Calculated properties

formula	space group	case	measured	theory	remark	result
ZrOTe	P213	-	-	MACE-MPA-0 (machine-learned potential)	-	polycrystalline longitudinal sound velocity 4.900 km s⁻¹; polycrystalline shear wave velocity 2.148 km s⁻¹; elastic Debye temperature θ<sub>D</sub> 276.5 K
β-gallium(II) selenide	#194	neutral Cu interstitial, 32-atom cell	undoped GaSe (P63/mmc): band gap = 2.0 eV	PBE+D3	-	calculated largest gap near E<sub>F</sub> 0.667 eV; calculated HOMO-LUMO gap 0.000 eV
Sn<sub>3</sub>S<sub>2</sub>Se<sub>4</sub>	#156	substitutional Nb on the Sn site (site 2 of 3), 1 in 12	-	PBE+D3(BJ)	doubtful	substitution energy E<sub>sub</sub> -1.17 eV
Al<sub>2</sub>SbAs	#115	neutral Sb antisite on the As site, 32-atom cell, from the pure elements	-	PBEsol	-	ΔE<sub>f</sub> 0.57 eV
indium monotelluride (InTe)	#160	-	InTe (tetragonal TlSe-type, I4/mcm): band gap = 0.4 eV (77 K, scanning tunnelling spectroscopy)	PBE0@PBE	-	calculated E<sub>g</sub>^dir 1.171 eV
Y<sub>4</sub>AsPSe<sub>3</sub>	#187	-	-	WC	doubtful: it includes the strain energy of another functional's geometry	mixing enthalpy with respect to P-6m2 Y<sub>4</sub>As<sub>2</sub>Se<sub>3</sub> and P-6m2 Y<sub>4</sub>P<sub>2</sub>Se<sub>3</sub> -7.344 meV per atom
L12 Fe<sub>3</sub>Ni(111) surface	#221	8.3 Å film	-	WC	-	work function 4.91 eV
Ga<sub>4</sub>AsP<sub>3</sub>	#215	-	-	PBE+D3	-	K<sub>0</sub> 78 GPa
Ga2ScInN4	Pmmm	-	-	SevenNet-0 (machine-learned potential)	-	formation energy from the elements -0.43 eV atom⁻¹
ZrTi<sub>3</sub>Si<sub>4</sub>	#6	substitutional Mg on the Ti site (site 2 of 3), 1 in 12	-	PET-OMAD-S (machine-learned potential)	-	substitution energy E<sub>sub</sub> 2.18 eV
GaAlO<sub>3</sub>	#9	-	GaAlO3 (alloy, R-3c): band gap = 6.45 eV (film, XPS energy-loss onset)	HSE06@PBE	-	calculated largest gap near E<sub>F</sub> 5.183 eV; calculated HOMO-LUMO gap 5.183 eV
Ni<sub>2</sub>GeSi(001) surface	#11	11.3 Å film	-	PBEsol	-	work function 4.48 eV
wurtzite zinc telluride(11-20) surface	-	8.6 Å film	ZnTe (F-43m): electron affinity = 3.53 eV	AM05	-	electron affinity 2.94 eV
PtCuAl<sub>2</sub>	#123	neutral Pt antisite on the Cu site, 32-atom cell	-	PBEsol	-	average outward breathing displacement of the defect's nearest neighbours 0.024 Å; largest displacement magnitude among host-lattice atoms 0.051 Å
PtS-type platinum monoxide	-	substitutional Au on the Pt site, 1 in 16	-	PBEsol	-	calculated HOMO-LUMO gap 0.000 eV
rock-salt strontium telluride(110) surface	#225	7.0 Å film	SrTe (Fm-3m): electron affinity = 2.4 eV (temperature dependence of conductivity and thermionic emission)	HSEsol	-	electron affinity 2.61 eV
TaW<sub>2</sub>N<sub>3</sub>(11-20) surface	#187	8.7 Å film	-	rev-vdW-DF2	-	near-Fermi-level density of states (DOS, window half-width ≈ 0.2 eV) 0.509 states/eV per atom
Ag2PdH4	I4/mmm	-	-	PBEsol	-	formation energy from the elements 0.11 eV atom⁻¹
Mo<sub>3</sub>Ni<sub>2</sub>	#12	-	-	LAK	doubtful: it includes the strain energy of another functional's geometry	formation energy from the elements 0.09 eV atom⁻¹
Na3OBr	Pm-3m	S substituting for Br, 1 in 8	-	PBE	-	substitution energy E<sub>sub</sub> 2.12 eV
bct Sn	I4/mmm	(101) surface, 11.0 Å film	Sn (phase not stated): work function = 4.42 eV (relatively uncertain value, contact potential difference)	PBE+SOC	-	work function 3.88 eV
Ru<sub>2</sub>PtCoAl<sub>2</sub>(110) surface	#99	8.2 Å film	-	PBE	-	magnetization M 0.39 μB/atom
Ta<sub>2</sub>Mo<sub>2</sub>CN(100) surface	#119	8.7 Å film	-	PBEsol	-	work function 4.08 eV
CuPt-ordered InAlP2	R3m	-	Al0.5In0.5P (alloy, F-43m): smallest direct gap = 2.61 eV (film, 6e+17 carriers per cm³, p-type cladding layer in laser structure, photoreflectance)	PBEsol	-	calculated band gap 1.27 eV